Simulation summary

We ran r2SCAN+rVV10 on Ca₂BrCl₃ (C2, no. 5) and found that its calculated density is 2.71 g/cm³ and its atomization energy per atom is 4.29 eV/atom.
When KPt₂Zn₂ (I4/mmm, no. 139) is calculated with r2SCAN meta-GGA, the G is 27 GPa and the tensile modulus is 72 GPa.
When Li4CoF7 (F-43m) is calculated with r2SCAN+U, the calculated density is 2.61 g/cm³ and the decomposition energy (negative if stable) is 42 meV/atom.
We ran HSE06 hybrid DFT on Zn₂SeS (P4̄m2, no. 115) and found that its theoretical electronic band gap is 2.81 eV.
We ran DD-r2SCANH with spin-orbit coupling on Cs₂BiAuF₆ (Fm3̄m, no. 225) and found that its theoretical electronic band gap is 3.88 eV.
We ran r2SCAN+rVV10 on CsLiBe₂O₃ (Cm, no. 8) and found that its enthalpy of formation is -2.40 eV/atom.
When KOsO₂(OH)₂ (P2₁, no. 4) is calculated with r2SCAN meta-GGA, the enthalpy of formation is -1.22 eV/atom.
We ran r2SCAN+rVV10 on YCuOSe (P4/nmm, no. 129) and found that its bulk modulus B is 95 GPa.
We ran r2SCAN meta-GGA on MnCo2Pt (I4/mmm) and found that its maximum atomic magnetic moment μ_max is 3.78 Bohr magnetons, its μ_0M is 1.81 T, its magnitude of the spin polarization at the Fermi level is 57 % and its magnetic energy difference ΔE = E_other − E_FM (lowest-energy other order) is 13 meV per magnetic atom.
We ran r2SCAN meta-GGA on SrZrF₅ (C2/c, no. 15) and found that its calculated density is 3.58 g/cm³, its decomposition energy (negative if stable) is 145 meV/atom and its atomization energy per atom is 5.58 eV/atom.
When AlCrO₃ (R3c, no. 161) is calculated with GGA-PBE, the maximum atomic magnetic moment μ_max is 2.42 Bohr magnetons, the μ_0M is 0.75 T and the magnetic energy difference ΔE = E_other − E_FM (lowest-energy other order) is 10.6 meV per magnetic atom.
When Ba2PbWO6 (C2/m) is calculated with HSE06 hybrid DFT, the net magnetization is 0.00 μ_B/atom.
We ran GGA-PBE on Cu3Au-type Pt₃Sn and found that its enthalpy of formation is -0.37 eV/atom. As measured, it has a formation enthalpy of -200.8 kJ/mol (298 K, direct calorimetry).
We ran r2SCAN+rVV10 on KNaSe₂ (P6₃/mmc, no. 194) and found that its net magnetization is 0.00 μ_B/atom.
We ran r2SCAN meta-GGA on U₂Hf (P6/mmm, no. 191) (nonmagnetic calculation) and found that its theoretical electronic band gap is 0.00 eV.
When KNi6Sn6 (R-3m) is calculated with r2SCAN+rVV10, the enthalpy of formation is -0.18 eV/atom.
When Rb₃YF₆ (P2₁/c, no. 14) is calculated with r2SCAN meta-GGA, the volume is 20.8 Å^3/atom. In experiments on Rb3YF6 (I4/mmm), the volume is 20.16 Å³/atom (diffraction).
We ran r2SCAN+rVV10 on PbO₂ (P3̄m1, no. 164) and found that its calculated density is 9.25 g/cm³, its decomposition energy (negative if stable) is 157 meV/atom and its atomization energy per atom is 3.81 eV/atom. In experiments on PbO2 (plattnerite (rutile type), P42/mnm), the density is 9.42 g/cm³. In experiments on PbO2 (tetragonal, P42/mnm), the cohesive energy is 3.3235 eV per atom (0 K).
When Li₂Fe₃SbO₈ (P6₃mc, no. 186) is calculated with r2SCAN+U, the enthalpy of formation is -1.85 eV/atom.
We ran r2SCAN+U on BaNi₄O₈ (R3̄m, no. 166) and found that its theoretical electronic band gap is 0.41 eV.
When CsMn2As2 (I4/mmm) is calculated with r2SCAN meta-GGA, the net magnetization is 0.00 μ_B/atom.
When EuMg2Pd (Cmcm) is calculated with GGA-PBE, the volume is 24.0 Å^3/atom.
We ran r2SCAN meta-GGA on K₂Ca₂CuO₂(CO₃)₂ (Fmmm, no. 69) and found that its enthalpy of formation is -2.05 eV/atom.
When TaBO4 (I41/amd) is calculated with HSE06 hybrid DFT, the enthalpy of formation is -2.80 eV/atom.